Calculated properties

[DFT (r2SCAN)] tetragonal PdAu₂ (I4/mmm, no. 139), (001) surface, 18.1 Å film: work function Φ = 5.19 eV
[DFT-PBEsol] rutile tungsten(IV) oxide (P4₂/mnm, no. 136), (100) surface, 10.0 Å film: work function Φ = 5.76 eV; vs observed: WO2 (P21/c): work function 4.95 eV
[DFT (LDA)] orthorhombic NiGe (Pnma), (100) surface, 5.4 Å film: work function Φ = 4.71 eV
[PW91] WC-type niobium(III) nitride, (112̄0) surface, 8.8 Å film: work function Φ = 4.11 eV; vs observed: NbN (phase not stated): work function 3.92 eV
[DFT-PBE] tetragonal LaScTe (P4/nmm, no. 129), (100) surface, 4.4 Å film: work function Φ = 3.15 eV
[DFT-PBE] NiCu5 (C2/m), (100) surface, 12.2 Å film: work function Φ = 4.77 eV
[vdW-DF2] monoclinic CuCrBr₄ (P2/m, no. 10), sheet, 2 layers: work function Φ = 5.77 eV
[DFT-PBEsol] NiIrSi2 (Pmn21), (100) surface, 6.9 Å film: work function Φ = 4.96 eV
[DFT-PBEsol] MnTiAsSb (P3m1), (11-20) surface, 3.7 Å film: work function Φ = 5.04 eV
[DFT-PBEsol] trigonal GaVC₂ (P3m1, no. 156), (112̄0) surface, 8.4 Å film: work function Φ = 4.18 eV
[DFT (r2SCAN)] rhombohedral lithium osmate (LiOsO₃) (R3̄c, no. 167), (112̄0) surface, 5.1 Å film: work function Φ = 5.10 eV
[DFT-PBEsol] Rh (Fm-3m), (110) surface, 13.4 Å film: work function Φ = 4.78 eV; vs observed: work function 4.8 eV ((110) face)
[DFT-PBE] Hf2Ti2CN3 (R-3m), (11-20) surface, 4.7 Å film: work function Φ = 3.49 eV
[DFT-PBEsol] trigonal Te (P3121), (0001) surface, 4.0 Å film: work function Φ = 4.16 eV; vs observed: Te (hexagonal, P3121): work function 4.95 eV
[DFT-PBE] Ni2Cu3 (C2/m), (001) surface, 12.0 Å film: work function Φ = 4.53 eV
[DFT (r2SCAN)] tetragonal LaAgSb₂ (P4/nmm, no. 129), (100) surface, 8.8 Å film (remark: doubtful): work function Φ = 3.81 eV
[DFT-PBE] L12 La3In (Pm-3m), (111) surface, 14.7 Å film: work function Φ = 3.03 eV
[LDA+SOC] trigonal zirconium(IV) telluride (ZrTe₂) (P3̄m1, no. 164), sheet, 2 layers: work function Φ = 5.10 eV
[PW91] tetragonal TaNb₂C₃ (I4/mmm, no. 139), (001) surface, 13.5 Å film: work function Φ = 3.73 eV
[DFT-PBEsol] monoclinic GaAl₃ (P2₁/m, no. 11), (100) surface, 19.9 Å film: work function Φ = 4.11 eV
[DFT-PBE] orthorhombic PdNiSi₂ (Pmn2₁, no. 31), (100) surface, 8.5 Å film: work function Φ = 4.58 eV
[r²SCAN+SOC] Ta₂CS, (11-20) film, about 8 Å thick (on the ordered crystal's own axes), with Si for the outermost C: work function Φ = 4.59 eV
[rev-vdW-DF2] tetragonal Fe₂PBr (P4mm, no. 99), sheet, 2 layers (remark: doubtful): work function Φ = 4.62 eV
[DFT-PBEsol] ZrTiN2 (P4/mmm), (110) surface, 4.4 Å film: work function Φ = 2.53 eV
[DFT-PBE] YNi2Ge2 (I4/mmm), (100) surface, 6.1 Å film: work function Φ = 4.15 eV
[DFT-PBEsol] orthorhombic TaMo₂ (Fmmm, no. 69), (100) surface, 6.3 Å film: work function Φ = 4.00 eV
[DFT-PBE] trigonal RuIr₂ (P3̄m1, no. 164), (0001) surface, 6.7 Å film: work function Φ = 5.17 eV
[DFT-PBEsol] orthorhombic Ni₂GeSi (Pmn2₁, no. 31), (010) surface, 10.5 Å film: work function Φ = 4.71 eV
[DFT (r2SCAN)] manganese ditelluride (MnTe₂), (001) film, about 8 Å thick: work function Φ = 5.12 eV
[optB88-vdW] HfZrS₂Te₂, As dopant on a S site (As_{S}) (next to 2 Hf and 1 Zr) in a sheet, 1 in 12 (remark: doubtful: the k-mesh, or the interpolation on it, may be too coarse): work function Φ = 5.25 eV
[DFT (LDA)] Hf4S3Te4Se, sheet: work function Φ = 5.16 eV
[DFT-PBEsol] iron platinum (FePt), (110) film, about 11 Å thick ({100} on the underlying cubic axes): work function Φ = 5.03 eV